Simulation summary

| Crystal | Symmetry | System | experiment | Method | Remark | Result |
|---|---|---|---|---|---|---|
| COTe | R3m, no. 160 | +2% uniaxial strain parallel to [11-20] | - | HSE06+D3 | - | calculated E_gap 4.00 eV |
| foordite SnNb2O6 | - | -2.4% uniaxial strain parallel to [100] | unstrained SnNb2O6 (C2/c): volume 12.87 Å³/atom (diffraction) | PET-MAD-S 1.6 (machine-learned potential) | - | average volume per atom 12.9 Å3/atom |
| Nb3WAl2B2 | P3m1, no. 156 | - | - | DFT-LDA | - | average volume per atom 14.3 Å3/atom |
| NbWMoSe6 | P3m1, no. 156 | with the lattice vectors of NbWMoS6 | - | HSE06 hybrid DFT | - | density of states N(E) averaged over approximately EF ± 0.2 eV 0.228 states/eV per atom |
| MgIn2Se4 | P-42m, no. 111 | - | - | r2SCAN+D3(BJ) | - | formation energy per atom -0.92 eV/atom |
| Zr4Ag3Pd5Sn4 | P-43m, no. 215 | - | - | HSE06 hybrid DFT | doubtful: it includes the strain energy of another functional's geometry | formation energy per atom -0.63 eV/atom |
| SrHOCl | P6_3mc, no. 186 | - | - | DFT (PBEsol) | - | effective mass of electrons 0.40 m₀ |
| LiLaS2 | R-3m, no. 166 | - | - | sX-LDA | - | calculated Eg^dir 2.997 eV; hole conductivity effective mass (directional harmonic mean) 0.822 m₀ |